First-principles data

Within HSE06, tetragonal iron palladium antimonide FePdSb (space group No. 129) (spins up-down-up-down) (remark: doubtful) is found to have a total energy with respect to the ferromagnetically initialised state of 246.6 meV per Fe atom.
In the lab, C40H24S2 (P-1) shows a volume of 10.57 Å³/atom (200 K, diffraction). triclinic C40H24S2 (space group No. 2) was studied in rVV10, where its volume equals 10.1 A^3/atom.
Within rVV10, monoclinic C12H24MnN6O2S4 (space group No. 14) (at 4 GPa) (remark: doubtful: the cell isn't fully relaxed; without LO-TO splitting) is found to have a maximum zone-center phonon frequency (no LO-TO splitting) of 3381 cm⁻¹.
CuNb (space group Pm-3m) was studied in SevenNet-l3i5 (machine-learned potential), where its C11 equals 135.3 GPa, its C12 equals 161.0 GPa and its C44 equals 64.92 GPa.
Within PBEsol, hexagonal intermetallic GdCdGa (space group No. 194) is found to have a formation enthalpy of -0.51 eV per atom.
Within r²SCAN+D3(BJ), stibnite Sb2S3 (space group No. 62) is found to have an electron effective mass m* of 0.41 mₑ.
Within PET-OMat-S (machine-learned potential), tetragonal intermetallic Mn3Fe3PtCo (space group No. 99) is found to have a formation enthalpy of -0.05 eV per atom.
When Ag2ZnGeS4 (I-42m) is measured, a = 5.75, c = 10.343 Å (tetragonal). When Ag2ZnGeS4 (tetragonal) is measured, the density is 4.6799 g/cm³ (calculated from X-ray cell). Within r2SCAN, stannite Ag2ZnGeS4 is found to have a D_calc of 4.673 g/cm3, an average nearest-neighbor distance ⟨d_NN⟩ of 2.329 Å, an a of 5.322 Å, a unit-cell edge length c of 12.10 Å and an average nearest-neighbor distance at the 4-coordinate S site of 2.419 Å.